First-principles data

crystal, space group, case, functional, remark, atomic volume [Å³/atom], lab value
Ba2MnNbO6, "Fm-3m, #225", -, r2SCAN meta-GGA, not the ground state, 13.3, -
SbInO3, "Pnma, #62", -, r2SCAN meta-GGA, -, 13.5, -
Hf5Zr3Pt2Cu2, "Cm, #8", under an applied pressure of 6 GPa, PET-MAD-S 1.6 (machine-learned potential), -, 18.3, -
La2Y2PtCu3, "Pmm2, #25", "Pmm2 site ordering, fraction of unlike pairs = 50%", MACE-MPA-0 (machine-learned potential), -, 23.7, -
BaTiO3, P21/m, -, rigid-ion Morse (force field), -, 20.0, BaTiO3 (R3m): volume = 12.84 Å³/atom (diffraction)
strontium peroxide, "Pnma, #62", under biaxial strain of +0.5% in the (010) plane, r2SCAN meta-GGA, -, 17.6, unstrained SrO2 (I4/mmm): volume = 13.76 Å³/atom (diffraction)
zirconium pentatelluride, "Cmcm, #63", under biaxial strain of -1% in the (001) plane, r2SCAN+D3(BJ), -, 33.2, -
LiNbRuPb, "F-43m, #216", -, HSE06 hybrid DFT, -, 16.0, -
CsTlCu2Cl4, "I222, #23", -, r2SCAN meta-GGA, -, 30.6, -
V5Te4, "I4/m, #87", -, DFT (PBEsol), -, 19.6, -
cesium tetrafluoromanganate(II), "I4/mmm, #139", -, SevenNet-l3i5 (machine-learned potential), -, 20.7, -
CdTaNi2, "P4/mmm, #123", -, AM05, -, 14.6, -
NbSn2Se6, "C2/m, #12", under an applied pressure of 1.5 GPa, rev-vdW-DF2, -, 24.3, -
MoRu4Al3, "Cmmm, #65", "Cmmm site ordering, fraction of unlike pairs = 42%", r2SCAN meta-GGA, -, 13.7, -
HfCdMg2, "P4/mmm, #123", -, HSE06 hybrid DFT, -, 21.1, -
Sc3HfN4, Cmmm, -1% uniaxial strain along [001], DFT (PBEsol), -, 11.1, -
ScCr2AlO6, "R3, #146", -, DFT (PBEsol), -, 9.8, -
FeRh2In3, "P4/mmm, #123", -, optB86b-vdW, not the ground state, 16.4, -
Cu2ZnGeTe4, "Fmm2, #42", -, DFT (PBEsol), -, 26.6, -
SrCa2Te3, "P-3m1, #164", -, WC, -, 32.9, -
MnFe3Pd3Ni, "Pmm2, #25", under biaxial strain of +0.8% in the (001) plane, r2SCAN meta-GGA, -, 13.6, -
La2FeIr4Pb3, "P-4m2, #115", -, PET-OMat-S (machine-learned potential), -, 22.4, -
InGaAsSb, "P4/mmm, #123", under an applied pressure of 1 GPa, CHGNet 0.3.0 (machine-learned potential), -, 24.0, -
Ba4AsSe3, "Pm-3m, #221", -, WC, -, 35.4, -
SrYMg4Pd2, "Amm2, #38", -, DFT (PBEsol), -, 22.8, -
C2H8BrN, "C2/m, #12", -, PET-MAD-S 1.6+D3(BJ) (machine-learned potential), -, 10.0, -
SnMoS2Se2, Pm, at 4 GPa, BEEF-vdW, -, 21.6, -
FeCoNi2, "I4/mmm, #139", under biaxial strain of +1.2% in the (001) plane, PET-OMat-S (machine-learned potential), -, 11.1, -
FeMnNi3, "Cmcm, #63", -, PET-OMat-S (machine-learned potential), -, 11.6, -
Cd4SSe2Te, "R3m, #160", -, DFT-LDA, -, 22.4, -
C6I6, P21/c, -1.5% biaxial strain in the (001) plane, HSE06+D3, -, 26.4, "unstrained C6I6 (P21/c): volume = 25.07 Å³/atom (100 K, diffraction)"
CaCoSb2, "P4/nmm, #129", -, SevenNet-0 (machine-learned potential), -, 23.4, -